DFT results

PBEsol predicts that MoRh3Al2 (P4/mmm) has a lowest zone-center optical phonon frequency (negative if imaginary) of 116.5 cm^-1.

SevenNet-l3i5 (machine-learned potential) gives Ba2ScSe4 (I4/mmm) a compression modulus of 38 GPa.

r²SCAN+rVV10 gives Cr1 S4 Zn2 (P1, no. 1) (remark: not the ground state) a largest local magnetic moment (spin contribution) of 2.331 Bohr magnetons.

DD-PBE0 gives Br1 H3 N1 Na1 (P2₁, no. 4) a calculated minimum vertical band gap of 7.463 eV.

r²SCAN+D3(BJ) predicts that p-chloranil (C₆Cl₄O₂) (external pressure of 1.5 GPa) has a lattice parameter along the a axis of 8.294 Å, a lattice parameter b of 5.356 Å, a lattice constant c of 8.537 Å, a mass per unit volume of 2.241 g/cc, a mean distance to the closest neighbouring atom of 1.417 Å and a shortest C nearest-neighbour distance of 1.212 Å. In experiments on C6Cl4O2 (P21/c), a = 8.575, b = 5.69, c = 8.7 Å (single crystal, 100 K, single-crystal X-ray diffraction, on the paper's own axes).

rev-vdW-DF2 gives Ga1 In3 S1 Se2 Te1 (Cm, no. 8) (Cm chemical order, 50% hetero-pairs) an orientationally averaged effective hole mass (harmonic average) of 0.126 m0 and a ΔE vs. Pm order of 4.953 meV per atom.

HSE06+D3 gives C₆H₅NO₃ (P2₁/m, no. 11) (external pressure of 2 GPa) a me* of 1.95 m0.

LAK gives vacancy-ordered double perovskite Rb₂SeBr₆ (ε = +2.4% along [111], all other strain components zero) a calculated minimum vertical band gap of 2.456 eV.

PBEsol predicts that SrPtH4 (Immm) (remark: without LO-TO splitting) has a maximum zone-center phonon frequency (no LO-TO splitting) of 2097 cm^-1.

rev-vdW-DF2 gives α-Sn ([001], [110] shear strain component = +4.5%) an electronic density of states near the Fermi level (within about 0.2 eV) of 0.098 states/eV per atom, an elastic strain energy of 4.728 meV per atom and a shear stress τ of 1.015 GPa.

PBEsol+D3(BJ) gives SiC (P3m1) (+1% uniaxial strain along [1-100]) an orientationally averaged effective hole mass (harmonic average) of 0.575 m0. Experimentally, unstrained SiC (phase not stated) has a hole mass of 1 m_e (mean value).

PBEsol gives At6 K2 Te1 (I4/m, no. 87) a me* of 0.49 m0.

PBEsol gives Sr3Fe3Si2SbO14 (P321) (spins up-up-down) a largest local magnetic moment (spin contribution) of 3.543 Bohr magnetons and an energy relative to the FM-initialized state of -48.67 meV per Fe atom. In experiments on Sr3Fe3Si2SbO14 (P321), the ordered moment is 4.31 μB (for Fe, 1.8 K, neutron powder diffraction).

r²SCAN predicts that B2Al5P7 (R3m) (at 8 GPa) has a me* of 0.37 m0.

revPBE0 predicts that Zn3Al2S5Se (R3) has a calculated energy band gap of 4.17 eV.

PET-MAD-S 1.6 (machine-learned potential) predicts that Al1 Hf4 In1 (Cmmm, no. 65) has an average volume per atom of 21.0 Å³ per atom.

PBEsol gives Fe1 Pt1 Rh1 V1 (Pmmm, no. 47) (external pressure of 12 GPa) (remark: doubtful) an electronic density of states near the Fermi level (within about 0.2 eV) of 0.658 states/eV per atom, an average vF of 3.338 10⁵ m/s, a spin polarization around the Fermi energy of -33.55 %, a largest local magnetic moment (spin contribution) of 2.253 Bohr magnetons, a spin-orbit-induced magnetic anisotropy energy (positive for an easy axis) of -0.662 meV per atom and a MAE per unit volume (positive for easy-axis anisotropy) of -8.454 MJ/m³.

r²SCAN gives Ga1 In6 P2 Sb5 (R3m, no. 160) an average volume per atom of 31.6 Å³ per atom.

DD-PBE0+SOC predicts that Ag2 Br4 K1 Rb5 (C2/m, no. 12) has a calculated energy band gap of 3.30 eV.

PBEsol gives Cr1 In1 Te4 (P2/m, no. 10) (under uniaxial strain of -3% in the [010] direction) a lattice parameter along the a axis of 5.832 Å, a lattice parameter b of 3.748 Å, a lattice constant c of 7.482 Å, a mass per unit volume of 6.954 g/cc, a mean distance to the closest neighbouring atom of 2.694 Å and a shortest Te nearest-neighbour distance of 2.621 Å.

PET-OMat-S (machine-learned potential) predicts that Al3 Ni2 (I4/mmm, no. 139) (under uniaxial strain of +2.4% in the [100] direction) has an average volume per atom of 12.8 Å³ per atom.

r²SCAN predicts that Ge1 Ni1 Zr1 (Pnma, no. 62) (under uniaxial strain of +2% in the [010] direction) has a longest Zr bond length in the first coordination shell of 3.450 Å and a mean ε_trans of -0.646 %.

r²SCAN+rVV10+SOC predicts that Pb1 Y1 Zn1 (P6₃/mmc, no. 194) (-2.25% (112̄0) biaxial strain, out-of-plane dimension fixed) has an electronic density of states near the Fermi level (within about 0.4 eV) of 0.166 states/eV per atom, an elastic strain energy of 12.49 meV per atom and a direction-averaged in-plane stress σip (positive for tension) of -3.988 GPa.

PBEsol gives Na2CdSTe (P3m1) a compression modulus of 28 GPa.